formula; symmetry; system; expt.; theory; remark; result
orthorhombic CoB; Pnma; -; band gap = 0 eV (a metal, no gap); DFT-PBE; -; computed band-gap energy 0.0 eV
orthorhombic Cd₃SeTe₂ (010); Imm2; 6.7 Å thick film; -; DFT-PBEsol; -; E_surf 0.3 J/m^2
InGaO3; Cm; -; -; DFT (r2SCAN); -; hole conductivity effective mass (directional harmonic mean) 1.771 m_e
tetragonal EuSrO₂; P4/mmm; -; -; PET-OMat-S (machine-learned potential); -; volume 17 A^3/atom
L12 Fe₃Ga; -; -; volume = 12.45 Å³/atom (diffraction); MACE-MPA-0 (machine-learned potential); -; volume 12 A^3/atom
orthorhombic SnGeSi₄; Imm2; -; -; MS2; -; computed band-gap energy 0.7 eV
rhombohedral GeSb₂Te₄; R3m; -; -; DFT (LDA); doubtful: the gap is so narrow that the bands may be crossed or inverted; computed band-gap energy 0.1 eV
anatase TiO₂ (110); I4₁/amd; 4.0 Å thick film; TiO2 (anatase, I41/amd): mean surface energy = 0.74 J/m² (anhydrous surface); MACE-MPA-0 (machine-learned potential); -; E_surf 1.3 J/m^2
tetragonal ordered KTa₀.₅Nb₀.₅O₃; P4/mmm; neutral H in an interstitial position, supercell size: 30 atoms; -; DFT-PBE; -; maximum atomic displacement in the host lattice 0.142 angstrom
hexagonal TaSSe; P6₃mc; 2D sheet, 1-layer slab; -; MACE-MPA-0 (machine-learned potential); doubtful: it includes the strain energy of another functional's geometry; formation enthalpy -1.0 eV/atom
monoclinic LuTaO₄; P2/c; Hf incorporated on the Ta sublattice, 1/4 substitution; -; DFT-PBE; doubtful; total spin magnetic moment of the cell 0.985 μ_B
tetragonal YSc₂N₃; I4/mmm; -; -; DFT (r2SCAN); -; lowest optical-branch frequency at the BZ center (negative for an imaginary mode) 85.57 cm-1
trigonal PbSiGe₂; P3m1; neutral Si-on-Ge antisite defect (next to 1 Pb and 3 Si), supercell size: 32 atoms, reference: pure elements; -; DFT (r2SCAN); -; energy of formation 0.2 eV
Cd2Zn2SeTe3; Pmm2; -; -; PET-OMAD-S+D3(BJ) (machine-learned potential); -; volume 28 A^3/atom
ordered MoSe₁.₂₅S₀.₇₅; -; 2D sheet; -; DFT-PBEsol; -; "unit-cell parameter a 6.434 angstrom; b-axis lattice constant 11.13 angstrom; mean NN distance 2.441 angstrom; height difference Δz between the highest and lowest atoms 3.417 angstrom; average distance d_avg from Mo to the 6 nearest atoms 2.469 angstrom"
tetragonal AgReO₄; I4₁/a; -; volume = 14.18 Å³/atom (297 K, diffraction); DFT (r2SCAN); -; volume 14 A^3/atom
orthorhombic ordered Cs₀.₅Rb₀.₅O (100); Imm2; 4.2 Å thick film; -; DFT (r2SCAN); -; E_surf 0.3 J/m^2
monoclinic ordered Ge₀.₂₅Si₀.₇₅O₂; P2/m; -; -; HSE06+D3(BJ); -; "computed widest band gap in the vicinity of the Fermi level 6.117 eV; computed energy separation between the highest filled and lowest empty states 6.117 eV"
tetragonal ordered W₀.₅Mo₀.₅GeSi; P4mm; -; -; DFT-PBE; -; volume 15 A^3/atom
tetragonal Se₇S; I4/mmm; -; -; DFT-PBEsol; doubtful: it includes the strain energy of another functional's geometry; ΔH_mix from the Cmmm end members S and Se 7.188 meV per atom
zincblende Si₀.₅Ge₀.₅; F-43m; neutral H in an interstitial position, 32-atom host supercell, Si-rich regime; -; MACE-MPA-0 (machine-learned potential); -; energy of formation 0.9 eV
CsRbCl2; P4/mmm; Se substituting for Cl (next to 4 Cs and 2 Rb), 1 in 16; -; DFT-PBEsol; -; "total spin magnetic moment of the cell 1 μ_B; highest spin moment of any atom 0.348 μ_B"
R8 Ge (11-20); -; H-terminated 16.0 Å slab; -; DFT-PBEsol; doubtful; average DOS within approximately ±0.2 eV of the Fermi level 0.031 states/eV per atom
trigonal ordered Ga₀.₇₅Al₀.₂₅N; P3m1; Si incorporated on the N sublattice (site 1 of 4), 1/16 substitution; -; DFT (LDA); -; substitutional energy 7.9 eV